Computed values

RPBE run on MoN (P63/mmc), neutral Mo vacancy (site 1 of 2), 32-atom cell, N-rich (remark: doubtful: it includes the strain energy of another functional's geometry) finished: formation energy = -0.51 eV
DFT (LDA) run on GdCo3B2 (P6/mmm), C substituting for B, 16.7% C finished: electronic density of states near the Fermi level (within about 0.4 eV) = 0.506 states/eV per atom, spin polarization P close to the Fermi level = 5.02 %, total spin magnetic moment of the cell = 20.71 Bohr magnetons, maximum atom-resolved spin moment = 6.857 Bohr magnetons
DFT (LDA) run on SrPbO3 (Cmcm) (remark: doubtful: it includes the strain energy of another functional's geometry) finished: enthalpy of formation = -2.08 eV/atom [expt.: SrPbO3 (Pnma): formation enthalpy -949.4 kJ/mol, or -1.968 eV/atom (powder, 298.15 K, isoperibol solution calorimetry in 6M HCl)]
DFT (r2SCAN) run on LiZnP, (110) film, about 8 Å thick, with Cu for the outermost Li finished: calculated band gap E_g = 0.95 eV
PBE+D3(BJ) run on ZrTiBr2 (P3m1) finished: enthalpy of formation = -0.99 eV/atom
RPBE+D3 run on AlInPSb (R3m), Ge_Sb, 25% Ge finished: electronic density of states near the Fermi level (within about 0.4 eV) = 0.138 states/eV per atom
DFT (PBEsol) run on CuNi (C2/m), (100) facet, 6.2 Å film finished: mean nearest-neighbour distance = 2.395 Å, geometric slab thickness excluding atomic radii = 4.907 Å, minimum atomic pair distance r_min = 2.340 Å
HSE06+D4 run on GaAlBeO4 (P21/m) finished: calculated band gap E_g = 5.13 eV